| Compound | Symmetry | System | Theory | Remark | Result | experiment |
|---|---|---|---|---|---|---|
| orthorhombic Mn2ZrWO8(010) surface | Cmmm, orthorhombic | slab thickness = 10.5 Å | r2SCAN+rVV10 | not the ground state | electron affinity 5.7 eV | - |
| tetragonal KBH4 | P42/nmc, tetragonal | Sn at the B position (Sn_B), substituted fraction x = 1/8 | r2SCAN+D3(BJ) | - | net spin moment of the cell 1 μB; largest spin moment on one atom 0.036 μB | - |
| orthorhombic ordered In0.5Ga0.5Se | Pmm2, orthorhombic | 2D sheet, thickness 1 layer | r2SCAN meta-GGA | doubtful: it includes the strain energy of another functional's geometry | formation energy -0.7 eV per atom | - |
| tetragonal VPt4(110) surface | I4/m, tetragonal | slab thickness = 8.7 Å | r2SCAN meta-GGA | - | density of states within about 0.2 eV of the Fermi level 1.085 states/eV per atom | - |
| monoclinic SrAuSbSe3 | P21/m, monoclinic | - | HSE06 hybrid DFT | - | density of states within about 0.4 eV of the Fermi level 0.068 states/eV per atom | - |
| monoclinic SrZnSn2(010) surface | P21/m, monoclinic | slab thickness = 13.5 Å | HSE06 hybrid DFT | - | density of states within about 0.2 eV of the Fermi level 0.267 states/eV per atom | - |
| monoclinic SnCl2 | C2/m, monoclinic | 2D sheet, thickness 1 layer | HSE12 | doubtful: the cells may differ in a second way, such as a distortion that only some of them made, so their differences needn't come from the stated change | ionization potential 7.1 eV | SnCl2 (Pnma): ionisation energy = 6.6 eV (film, UPS) |
| tetragonal KAgSe(100) surface | P4/nmm, tetragonal | slab thickness = 4.4 Å | TM | - | electron affinity 1.9 eV | - |